Calculated properties

Q: What does G0W0 with spin-orbit coupling give for BiMgS2Br (space group C2/m)?
A: The computed electronic band gap is 3.0 eV.

Task: estimate the r²SCAN+rVV10 result for a (010)-oriented surface of AgMgGaTe3 (space group Cm).
Answer: valence band maximum below the vacuum level 5.4 eV

Task: estimate the r²SCAN+U+rVV10 result for a (010)-oriented surface of PbCuF6 (space group P-1).
Answer: surface energy per unit area 0.3 J m-2

Task: estimate the DFT (r2SCAN) result for a (10-13)-oriented surface of Sr5Ta4O15 (space group P-3m1).
Answer: surface energy per unit area 1.1 J m-2

Q: What does an optimally tuned hybrid (PBE-based) give for Al2SiTe (space group I-42d)?
A: The tuned fraction of short-range exact exchange is 23.6 % and the Wannier spread Ω of the orbital used for tuning is 3.99 Å².

Task: estimate the r²SCAN+rVV10 result for SnTa3S6 (space group P6_3/mcm).
Answer: incompressibility 72 GPa

Q: What does DFT (r2SCAN) give for a (101)-oriented surface of LaAl4 (space group I4/mmm)?
A: The work function φ is 3.2 eV.

Q: What does hybrid DFT (HSE06) give for SrFeIrO6 (space group P312)?
A: The V/N is 13 Å3/atom.

Q: What does DFT (r2SCAN) give for V2O3(SeO4)2 (space group C2/c)?
A: The ρ_calc is 3.70 g/cm^3, the energy relative to the most stable decomposition products is 28 meV/atom and the atomisation energy per atom is 4.47 eV atom⁻¹.

Task: estimate the HSE06 with spin-orbit coupling result for HgInAsSe (space group R3m).
Answer: HSE06 band gap including spin–orbit coupling 0.09 eV and E_inv (HSE06, negative for inverted bands) 0.09 eV

Task: estimate the the study of a defect (r²SCAN, against HSE06's band edges) result for interstitial Fe in Cu2MgSiS4 (space group Pmn21).
Answer: energy of formation of the defect with the Fermi energy at the gap centre, in the growth limit that favours it 3.22 eV and ΔEf of the interstitial (EF at mid-gap, μ of the pure element) 2.81 eV

Q: What does rev-vdW-DF2 give for LaPSe4 (space group P2_1/m)?
A: The formation energy per atom is -0.9 eV atom⁻¹.

Q: What does DFT (r2SCAN) give for HfCu (space group P4/nmm)?
A: The formation energy per atom is -0.2 eV atom⁻¹.

Task: estimate the hybrid DFT (HSE06) result for KSnAs (space group P6_3mc).
Answer: computed electronic band gap 0.8 eV
In experiments on it, the optical gap is 0.65 eV (from a Tauc plot for an indirect gap, at an unstated temperature, by diffuse reflectance).

Task: estimate the DFT (r2SCAN) result for VCr (space group Pm-3m).
Answer: shear modulus μ 67 GPa and E-modulus 173 GPa

Q: What does DFT (r2SCAN) give for a (021)-oriented surface of HfV47N24 (space group Cm)?
A: The surface energy per unit area is 2.8 J m-2.

Q: What does DFT (r2SCAN) give for a (010)-oriented surface of Cu4Al3 (space group Pm)?
A: The r2SCAN-calculated energy of nondissociative adsorption of N2 is -0.48 eV.

Q: What does DFT (r2SCAN) give for AsPO5 (space group P212121)?
A: The incompressibility is 120 GPa.

Q: What does DFT (r2SCAN) give for a neutral indium-site vacancy in hexaindium heptasulfide (In6S7) (space group P2_1/m) (In-rich chemical potentials)?
A: The ΔEf is 0.4 eV.

Task: estimate the r²SCAN+rVV10 result for the (10-14) surface of Pd6Al (space group R-3m).
Answer: surface energy per unit area 1.9 J m-2

Task: estimate the r²SCAN, against HSE06's band edges result for a nitrogen-site vacancy in La2NHCl2 (space group Ibam).
Answer: donor ionization energy 0.43 eV and trap depth of the deepest defect level, relative to the nearest band edge 1.44 eV

Q: What does r²SCAN+rVV10 give for a (001)-oriented surface of Ruddlesden–Popper Ba3Zr2O7?
A: The depth of the conduction band minimum below the vacuum level in semilocal DFT is 0.40 eV and the semilocal ionisation potential IP = E_vac − EV is 4.13 eV.

Q: What does r²SCAN+rVV10 give for carbonyl sulphide (COS) (space group R3m)?
A: The formation energy per atom is -0.5 eV atom⁻¹.

Task: estimate the r²SCANh result for LiBa8Zn7As8F8 (space group I-4m2).
Answer: computed electronic band gap 0.0 eV